| Crystal | Symmetry | System | Theory | Remark | Result | experimental value |
|---|---|---|---|---|---|---|
| NaLiAl2Se4 | C2221 | (100) surface, 9.1 Å film | r²SCAN+rVV10 | - | electron affinity 3.7 eV | - |
| CrB | Cmcm | - | PBEsol | - | lattice constant a 2.894 Å; lattice constant b 7.774 Å; lattice constant c 2.895 Å | a = 2.967, b = 7.868, c = 2.931 Å (Guinier-Hägg X-ray diffraction, on the paper's own axes) |
| Sc4In3N7 | C2/m | Pb substituting for In (site 1 of 2), 8.33% Pb | PBE | - | calculated widest gap near the Fermi level 0.907 eV; calculated gap between filled and empty levels 0.000 eV | - |
| GaAlO3 | R3c | (11-20) surface, 9.8 Å film | PBEsol | - | electron affinity 4.8 eV | - |
| elemental silicon | - | Al_Si, 1.85% Al substitution | PBEsol | - | lattice constant a 5.451 Å; mean distance from the doped site to its 4 nearest neighbours 2.416 Å; change in volume per atom 0.557 % | - |
| RuCuAl4 | R-3m | - | PET-MAD-S 1.6 (machine-learned potential) | - | elastic constant C44 39.07 GPa; Poisson's ratio (Hill average) 0.333 | - |
| triclinic ordered Si0.5Ge0.5O2 | P1 | - | PBEsol | doubtful | lattice constant c 7.227 Å | - |
| tetragonal Al2Bi3LaO12Sc2 | P-4 | - | PW91 | doubtful: it includes the strain energy of another functional's geometry | energy of mixing from La2ScAlO6 and Bi2ScAlO6 in the I4/m structure -0.665 meV/atom | - |
| TiZrPTe2 | - | neutral Ti vacancy in a sheet, 35-atom cell | PBEsol | - | height between the outermost atoms 6.484 Å; mean outward shift of the defect site's first shell of neighbours -0.057 Å; largest shift of a host atom 0.085 Å | - |
| monoclinic ordered Cd0.5Zn0.25Hg0.25S0.25Se0.75 | Pm | - | PBEsol | - | transverse speed of sound in a polycrystal 1.687 km/s; elastic Debye temperature 191.0 K | - |
| WMoSi2 | P-6m2 | neutral Si vacancy, 36-atom cell, from the pure elements | PET-OMat-S (machine-learned potential) | - | defect formation energy 3.0 eV | - |
| rock-salt hafnium(III) nitride | - | neutral B_i, periodic cell with 32 atoms | PBEsol | - | largest shift of a host atom 1.488 Å | - |
| wulfenite (lead molybdenum oxide) | - | (0 0 1) surface, film 9.2 angstroms in thickness | RPBE | doubtful: it includes the strain energy of another functional's geometry | surface energy 0.2 J/m2 | - |
| orthorhombic ordered SnS1.5Se0.5 | Ima2 | neutral Se_i, 24-atom supercell, referenced to the pure elements | WC | doubtful: it includes the strain energy of another functional's geometry | defect formation energy 0.9 eV | - |
| cobalt metal | - | (0001) thin film, approximately 10 Å thick, with Ni on the outermost Co sites | LDA | - | net moment 1.2 μB/atom | - |
| monoclinic ordered Hf0.25Zr0.25Ti0.5Si2 | Cm | Ta_Ti, 25% Ta substitution | PBEsol | - | density of states within about 0.4 eV of the Fermi level 0.328 states/eV per atom | - |
| triclinic ordered Si0.5Ge1.5N2O | P1 | neutral V_O (next to 2 Ge), periodic cell with 30 atoms | HSE06@PBE | - | calculated widest gap near the Fermi level 4.227 eV; calculated gap between filled and empty levels 4.227 eV | - |
| hexagonal niobium(IV) selenide | P63/mmc | 2D sheet, 4-layer slab | PBE+D3(BJ) | - | calculated band gap 0.0 eV | bulk NbSe2 (2H, P63/mmc): band gap = 0 eV (a metal, no gap) |
| trigonal AsBrPt | P3m1 | 2D sheet, layer count 1 | PET-MAD-S 1.6 (machine-learned potential) | doubtful: it includes the strain energy of another functional's geometry | energy of formation -0.4 eV/atom | - |
| dhcp palladium(0001) surface | - | film 4.5 angstroms in thickness | PBEsol | - | work function 5.4 eV | Pd (Fm-3m): work function = 5.12 eV (given as chemical potential of solid metal) |
| CsRbW4O12 | F-43m | - | PBEsol | doubtful: the cell and its end members may not have kept one structure | energy of mixing from CsW2O6 and RbW2O6 in the Fd-3m structure 0.067 meV/atom | - |
| tetragonal Ag6InSn | P4/mmm | - | PBE | doubtful: the k-mesh, or the interpolation on it, may be too coarse | density of states within about 0.4 eV of the Fermi level 0.255 states/eV per atom | - |
| AlGa3N4 | Cm | - | PBE | doubtful: it includes the strain energy of another functional's geometry | energy of formation -0.7 eV/atom | - |
| ordered MoSSe0.5Te0.5 | - | Fe_Mo (next to 3 S, 2 Se and 1 Te) in a sheet, 8.33% Fe substitution | PBEsol | - | height between the outermost atoms 3.455 Å; mean distance from the doped site to its 6 nearest neighbours 2.375 Å; change in area per atom -0.145 % | - |
| monoclinic NbSe5V | P2/m | - | PBEsol | - | mean distance from V to its 5 nearest neighbours 2.358 Å | - |
| BaPtSi3 | I4mm | - | PBEsol | - | density of states within about 0.2 eV of the Fermi level 0.332 states/eV per atom | - |
| 2H-metallic silver | - | - | LDA | - | density of states within about 0.2 eV of the Fermi level 0.276 states/eV per atom; mean Fermi velocity 13.40 10⁵ m/s | - |
| CoPt2Ni | Pmmm | (110) surface, 4.4 Å film | PBE | - | net moment 1.0 μB/atom | - |
| C49 zirconium disilicide(0 0 1) surface | - | film 7.3 angstroms in thickness | PBEsol | - | mean distance to the nearest neighbour 2.512 Å; distance between the film's outermost nuclei 5.698 Å; shortest distance between two atoms 2.384 Å | - |
| monoclinic HfPtSe2Te2 | Pm | 2D sheet, layer count 1 | PET-MAD-S 1.6 (machine-learned potential) | doubtful: it includes the strain energy of another functional's geometry | energy of formation -0.7 eV/atom | - |
| tetragonal ordered HfSn0.5Si0.5O4 | I-4m2 | In_Si, site fraction 1/4 | PBEsol | - | lattice constant a 6.683 Å; lattice constant c 6.507 Å; mean distance from the doped site to its 4 nearest neighbours 2.000 Å; change in volume per atom 2.368 % | - |
| LuFeAlO4 | Cm | - | PBE | doubtful | density of states within about 0.4 eV of the Fermi level 0.398 states/eV per atom; spin polarisation near the Fermi level -99.87 % | - |